Calculated properties

[optB88-vdW] SrCa2Zn3 (P4/mmm, No. 123), (110) slab, t_film = 10.4 Å: density of electronic states g(E) within roughly 0.2 eV on either side of the Fermi level = 0.899 states/eV per atom
[SevenNet-l3i5 (machine-learned potential)] IrP2 (P21/c, No. 14): V/N = 15.5 Å^3/atom
[WC] K2Na2PdPtAs4 (C2/m, No. 12): calculated energy gap = 0.46 eV
[optB88-vdW] TaWSSe3 (P-3m1, No. 164): density of electronic states g(E) within roughly 0.4 eV on either side of the Fermi level = 0.346 states/eV per atom
[LDA] Ag4Sn3Se8 (R-3m, No. 166), neutral Ag-on-Sn antisite defect, 30 atoms/cell: density of electronic states g(E) within roughly 0.4 eV on either side of the Fermi level = 0.347 states/eV per atom
[HSE06] Mg5Pt2 (C2/c, No. 15), (001) slab, t_film = 3.7 Å (remark: doubtful): density of electronic states g(E) within roughly 0.2 eV on either side of the Fermi level = 0.389 states/eV per atom
[PBE0] geikielite (MgTiO3) (R-3): calculated max. energy gap near EF = 6.064 eV, calculated HOMO-LUMO energy gap ΔEHL = 6.064 eV; vs measured: band gap = 3.7 eV (geikielite)
[HSE12] In4AlAs3Sb2 (R3m, No. 160), (11-20) slab, t_film = 8.7 Å (remark: doubtful: this k-mesh is coarse for a metal): VBM depth below vacuum = 5.32 eV
[r2SCAN+D3(BJ)-ATM] CaScS2 (R-3m, No. 166), neutral Ca vacancy, 28 atoms/cell: density of electronic states g(E) within roughly 0.4 eV on either side of the Fermi level = 0.381 states/eV per atom
[HSE06] CsCl2 (I4/mmm, No. 139): calculated max. energy gap near EF = 4.105 eV, calculated HOMO-LUMO energy gap ΔEHL = 4.105 eV
[PBEsol] Ga2Al10AsP7Sb4 (Cm, No. 8): average distance from As to its 4 nearest neighbors = 2.475 angstrom, average distance from P to its 4 nearest neighbors = 2.416 angstrom
[AM05] CoAl5 (I4/mcm), neutral Co interstitial, 24-atom cell: density of electronic states g(E) within roughly 0.4 eV on either side of the Fermi level = 0.364 states/eV per atom
[PBEsol] VNi (P4/mmm, No. 123), (110) slab, t_film = 7.0 Å: work function Φ = 4.49 eV
[r²SCAN] HfTa3C2As2 (P3m1), (11-20) surface, 6.6 Å film: density of electronic states g(E) within roughly 0.2 eV on either side of the Fermi level = 0.485 states/eV per atom
[r²SCAN] K2Pb2AsSb (P3m1, No. 156), (11-20) slab, t_film = 4.4 Å: calculated energy gap = 0.81 eV
[BEEF-vdW] Pt2NiCu4 (C2/m): calculated energy gap = 0.00 eV
[LDA] Sr2Cu2Zn (Immm), (100) surface, 6.3 Å film: calculated energy gap = 0.00 eV
[optPBE-vdW] Ti3FeN (Cmcm), (110) surface, 5.7 Å film: work function Φ = 3.28 eV
[PBEsol] NbRu2Al (Fm-3m): density of electronic states g(E) within roughly 0.4 eV on either side of the Fermi level = 0.124 states/eV per atom
[HSE06] Hf4SiP (P4/mcc, No. 124), (101) slab, t_film = 6.0 Å: calculated energy gap = 0.00 eV
[AM05] BaSr3Cu2As2O2 (Pm) (remark: doubtful: it includes the strain energy of another functional's geometry): E_f = -1.38 eV per atom
[r2SCAN+D3(BJ)] TaSe2 (Cmcm, No. 63): V/N = 22.3 Å^3/atom; vs measured: TaSe2 (P63/mmc): volume = 21.75 Å³/atom (diffraction)
[PBEsol] TaFe4In (F-43m, No. 216), neutral Fe-on-Ta antisite defect, 24-atom supercell, referenced to the pure elements: energy of formation = 1.48 eV
[r2SCAN+SOC] Sr2TiAlO6 (Fm-3m), Ba substituting for Sr, 1 in 8 (remark: doubtful: it includes the strain energy of another functional's geometry): substitution energy E_sub = 0.58 eV